Rb2SbCl6 (Fm-3m): calculated and measured properties

Volume: measured: 28.96 Å³/atom (293 K, diffraction) | calculated: r²SCAN 29.57 Å³/atom; PBEsol 28.44 Å³/atom; r2SCAN+rVV10 28.19 Å³/atom; PET-OMat-S (machine-learned potential) 31.98 Å³/atom; PET-OMAD-S (machine-learned potential) 28.76 Å³/atom
Lattice constant a: measured: 10.18 Å (K2PtCl6 type); 10.14 Å (293 K, diffraction) | calculated: r²SCAN 10.21 Å; PBEsol 10.08 Å